{"compound": "Al3 Sc1", "space_group": "Pm-3m, no. 221", "method": "PBEsol on rescaled r2SCAN geometries", "heat of formation [eV/atom]": -0.47, "experiment": "formation enthalpy = -174 kJ/mol (L12 ordered cubic, 300 K)"}
{"compound": "RhF5", "space_group": "P21/c", "method": "optB88-vdW//rev-vdW-DF2", "remark": "not checked against measurements; open d shells are described poorly without a U", "heat of formation [eV/atom]": -1.48}
{"compound": "B6 P1", "space_group": "R-3m, no. 166", "method": "r2SCAN+rVV10//rev-vdW-DF2", "remark": "not checked against measurements", "heat of formation (from α-boron and black phosphorus) [eV/atom]": -0.33}
{"compound": "ZrBr3", "space_group": "P63/mcm", "method": "optB88-vdW//rev-vdW-DF2", "remark": "not checked against measurements; has imaginary modes; open d shells are described poorly without a U", "heat of formation (from solid Zr and Br₂ gas) [eV/atom]": -1.72}
{"compound": "Al1 Ru1", "space_group": "Pm-3m, no. 221", "method": "RPBE on rescaled r2SCAN geometries", "heat of formation [eV/atom]": -0.64, "experiment": "formation enthalpy = -120 kJ/mol, or -0.64 eV/atom"}
{"compound": "Br2 Co1", "space_group": "P-3m1, no. 164", "method": "rev-vdW-DF2", "remark": "not checked against measurements; open d shells are described poorly without a U", "heat of formation (from solid Co and Br₂ gas) [eV/atom]": -0.49}
{"compound": "F4 O1 W1", "space_group": "I4, no. 79", "method": "RPBE//rev-vdW-DF2", "remark": "not checked against measurements; has imaginary modes", "heat of formation (from solid W and O₂ gas and F₂ gas) [eV/atom]": -2.53}
{"compound": "C14 TiZn2", "space_group": "P63/mmc", "method": "optB88-vdW//rev-vdW-DF2", "remark": "not checked against measurements", "heat of formation [eV/atom]": -0.19}
{"compound": "CrB-type VB", "space_group": "Cmcm", "method": "r2SCAN+rVV10//rev-vdW-DF2", "remark": "not checked against measurements", "heat of formation [eV/atom]": -0.93, "experiment": "formation enthalpy = -33.1 kcal/mol (298 K)"}
{"compound": "V8N", "space_group": "P42/mnm", "method": "optB88-vdW//rev-vdW-DF2", "remark": "not checked against measurements", "heat of formation [eV/atom]": -0.36}
{"compound": "I2 Mo1", "space_group": "Cmce, no. 64", "method": "r2SCAN+rVV10//rev-vdW-DF2", "remark": "not checked against measurements", "heat of formation (from solid Mo and I₂ gas) [eV/atom]": -0.71}
{"compound": "D022 VAl3", "space_group": "I4/mmm, no. 139", "method": "RPBE//rev-vdW-DF2", "heat of formation [eV/atom]": -0.28, "experiment": "formation enthalpy = -111 kJ/mol, or -0.288 eV per atom (at 298 K, by calorimetry)"}
{"compound": "F3 O1 W1", "space_group": "P212121, no. 19", "method": "optB88-vdW//rev-vdW-DF2", "remark": "not checked against measurements; open d shells are described poorly without a U", "heat of formation (from solid W and O₂ gas and F₂ gas) [eV/atom]": -2.62}
{"compound": "Al1 C1 Ti2", "space_group": "P63/mmc, no. 194", "method": "r2SCAN meta-GGA", "heat of formation [eV/atom]": -0.82}
{"compound": "Ta3Si", "space_group": "P42/n", "method": "RPBE//rev-vdW-DF2", "heat of formation [eV/atom]": -0.44, "experiment": "formation enthalpy = -37 kcal/mol (298 K)"}
{"compound": "F6 Ir1", "space_group": "Pnma, no. 62", "method": "RPBE//rev-vdW-DF2", "remark": "not checked against measurements; open d shells are described poorly without a U", "heat of formation [eV/atom]": -1.43, "experiment": "formation enthalpy = -580 kJ/mol (orthorhombic)"}
{"compound": "Cu15 Si4", "space_group": "I-43d, no. 220", "method": "optB88-vdW//rev-vdW-DF2", "heat of formation [eV/atom]": -0.01}
{"compound": "N1 Zr1", "space_group": "Fm-3m, no. 225", "method": "RPBE on r2SCAN geometries", "heat of formation [eV/atom]": -1.54, "experiment": "formation enthalpy = -87 kcal/mol, or -1.89 eV/atom (298 K)"}
{"compound": "Hf1 I4", "space_group": "C2/c, no. 15", "method": "r2SCAN+rVV10//rev-vdW-DF2", "remark": "not checked against measurements; has imaginary modes", "heat of formation (from solid Hf and I₂ gas) [eV/atom]": -1.34}
{"compound": "Cl8 Sc5", "space_group": "C2/m, no. 12", "method": "rev-vdW-DF2", "remark": "not checked against measurements; has imaginary modes; open d shells are described poorly without a U", "heat of formation [eV/atom]": -1.96}
{"compound": "C1 W2", "space_group": "P-31m, no. 162", "method": "RPBE on rescaled r2SCAN geometries", "heat of formation [eV/atom]": -0.04, "experiment": "C1 W2 (P-3m1): formation enthalpy = -26.4 kJ/mol (298 K)"}
{"compound": "alpha-MoB", "method": "r2SCAN+rVV10//rev-vdW-DF2", "remark": "not checked against measurements", "heat of formation [eV/atom]": -0.54, "experiment": "formation enthalpy = -104 kJ/mol, or -0.538 eV per atom (at 298 K)"}
{"compound": "Al1 I3", "space_group": "P21/c, no. 14", "method": "RPBE//rev-vdW-DF2", "remark": "not checked against measurements", "heat of formation (from solid Al and I₂ gas) [eV/atom]": -0.69}
{"compound": "Ru1 Ti1", "space_group": "Pm-3m, no. 221", "method": "PBEsol on r2SCAN geometries", "heat of formation [eV/atom]": -0.75, "experiment": "formation enthalpy = -154 kJ/mol (by calorimetry)"}